DFT results

Within LDA, the (010) surface of WSiGe [Pmmn] (16.1 Å film) is found to have a work function Φ of 4.71 eV. monoclinic AlAs₂Ga₅PSb₃ [Pm] was studied in PET-OMat-S (machine-learned potential), where its ΔEf equals -0.23 eV per atom. Within PBEsol, the (0001) face of C40 HfSn₂ (film 12.6 angstroms in thickness) is found to have a γ_surf of 1.38 J m⁻². Within LDA, the (100) face of FeB-type titanium monosilicide (film 9.8 angstroms in thickness) (remark: doubtful: it includes the strain energy of another functional's geometry) is found to have a γ_surf of 2.62 J m⁻². monoclinic As₂Ga₁₀PSb₇ [Pm] was studied in PBEsol, where its ΔEf equals -0.15 eV per atom. orthorhombic O₄TiV [Cmmm] was studied in PBE, where its near-Fermi-level density of states (DOS, window half-width ≈ 0.2 eV) equals 0.465 states/eV per atom, its spin polarization near EF equals 99.71 % and its largest on-site spin moment equals 0.910 μ_B. Within PBEsol, trigonal CsF₆TiTl [P3m1] is found to have an arithmetic mean of the Voigt and Reuss shear moduli of 7.61 GPa, an aggregate Young's modulus Y (VRH) of 18.58 GPa, a highest Γ-point phonon frequency of the simulation cell of 580.1 cm⁻¹, an isotropic Poisson ratio (VRH) of 0.220, a longitudinal acoustic velocity (polycrystalline average) of 2.037 km s⁻¹ and a S-wave velocity of the polycrystalline material of 1.220 km s⁻¹. Within PBE, Ag2Cd [Immm] is found to have a ΔEf of -0.06 eV per atom. The neutral C self-interstitial in 3C-silicon carbide [F4̄3m] (silicon-rich, 54 atoms/cell) was studied in PBE+D3(BJ) (remark: doubtful: it includes the strain energy of another functional's geometry), where its defect formation enthalpy ΔHf equals 7.29 eV. The (010) face of monoclinic Ir₃Rh [C2/m] (film 8.1 angstroms in thickness) was studied in PBEsol, where its γ_surf equals 3.25 J m⁻². Within LDA, hexagonal indium monotelluride [P6₃/mmc] is found to have a mean atomic volume of 34.0 A^3/atom. Experimentally, InTe (Fm-3m) has a volume of 29.22 Å³/atom (diffraction). Within PET-OMat-S (machine-learned potential), the (112̄0) face of trigonal AsIn₂N [P3m1] (film 5.8 angstroms in thickness) is found to have a γ_surf of 0.37 J m⁻². The (101̄0) face of hexagonal cobalt aluminide [P6₃/mmc] (film 4.6 angstroms in thickness) was studied in PBE (remark: doubtful: the cells may differ in a second way, such as a distortion that only some of them made, so their differences needn't come from the stated change), where its work function Φ equals 4.53 eV. The (112̄0) face of CuPt-ordered InAs₀.₅Sb₀.₅ [R3m] (film 8.9 angstroms in thickness) was studied in PBE, where its ionization potential equals 4.62 eV. The (110) face of B2 MnNi (film 10.1 angstroms in thickness) was studied in PBE, where its near-Fermi-level density of states (DOS, window half-width ≈ 0.2 eV) equals 0.634 states/eV per atom, its spin polarization near EF equals -25.08 % and its largest on-site spin moment equals 3.577 μ_B. A Fe-on-Mn substitution in rhombohedral Co₄GaMn₂Tl [R3̄m] (substituted fraction x = 1/8) was studied in PBE, where its substitution energy equals -0.03 eV. A Sb-on-Si substitution in orthorhombic MgO₄SiZn [Imma] (substituted fraction x = 1/4) was studied in PBE (remark: doubtful), where its net magnetic moment of the simulation cell (spin only) equals 0.375 μ_B and its largest on-site spin moment equals 0.073 μ_B. Within PBEsol, a neutral vacant Ni site (site 1 of 2) in orthorhombic CoNi₃Si₈ [Pmmm] (24-site supercell) is found to have a near-Fermi-level density of states (DOS, window half-width ≈ 0.4 eV) of 0.257 states/eV per atom. Within HSE06@PBE, monoclinic Al₆AsP₄Sb [Cm] is found to have a calculated band-gap energy of 1.75 eV. Within PBEsol, the (001) surface of Cu [Fm-3m] (14.5 Å film) is found to have a work function Φ of 4.64 eV. In the lab, the (001) surface of Cu (Fm-3m) shows a work function of 4.59 eV (fcc, single crystal, (001) face). A N-on-O substitution (site 1 of 8) in trigonal ordered Mg₀.₅Zn₀.₅O [P3m1] (12.5% N-doped) was studied in optB88-vdW+U (remark: doubtful: the moment doesn't fit the electron count, so bands are partly filled on this k-mesh), where its net magnetic moment of the simulation cell (spin only) equals 0.740 μ_B and its largest on-site spin moment equals 0.416 μ_B. Within r²SCAN+rVV10, a two-dimensional (2D) nanosheet of orthorhombic gold(I) sulfate [Fddd] (thickness 1 layer) (remark: doubtful: it includes the strain energy of another functional's geometry) is found to have a ΔEf of -0.60 eV per atom. Within HSE06@PBE, the (001) face of orthorhombic HfO₅Y₂ [Cmcm] (film 10.9 angstroms in thickness) is found to have a calculated lowest direct band-gap energy E_dir of 4.694 eV. Within HSE06, a two-dimensional (2D) nanosheet of ordered MoSe₀.₅Te₁.₅ (remark: doubtful: the k-points may have missed a band edge, or a crossing of bands) is found to have a calculated band-gap energy of 0.24 eV. Within revPBE, rhombohedral ordered AlP₀.₅As₀.₅ [R3m] is found to have a mean high-frequency relative permittivity of 8.575. Within PBE+D3(BJ), the (112̄0) face of trigonal AlAsGaN [P3m1] (film 7.2 angstroms in thickness) is found to have an ionization potential of 5.03 eV. The (001) surface of rock-salt NbC [Fm-3m] (9.0 Å film) was studied in PBEsol (remark: doubtful: it includes the strain energy of another functional's geometry), where its γ_surf equals 1.63 J m⁻². As measured, NbC (Fm-3m) has a mean surface energy of 2.35 J/m². Within HSE06, the (112̄0) face of trigonal Al₂NP [P3m1] (film 10.5 angstroms in thickness) is found to have a calculated band-gap energy of 1.82 eV. A two-dimensional (2D) nanosheet of BiSbTe₃ was studied in RPBE (remark: doubtful), where its electron affinity (EA) equals 4.18 eV. A neutral vacant F site (next to 2 Mn and 1 Ni) in orthorhombic F₄MnNi [Cmmm] (24-site supercell) was studied in PBEsol, where its net magnetic moment of the simulation cell (spin only) equals 13 μ_B and its largest on-site spin moment equals 4.357 μ_B. Within PBEsol, trigonal ordered ZnS₀.₇₅Se₀.₂₅ [P3m1] is found to have a unit-cell parameter a of 3.835 angstrom, a cell parameter along the c axis of 12.57 angstrom, a crystal density of 4.530 g/cm3, a ⟨dNN⟩ of 2.334 angstrom and a shortest interatomic distance d_min of 2.317 angstrom. Within SevenNet-0 (machine-learned potential), a Ta-on-Ti substitution in orthorhombic Ba₂O₆TiZr [Amm2] (substituted fraction x = 1/4) is found to have a substitution energy of 0.29 eV.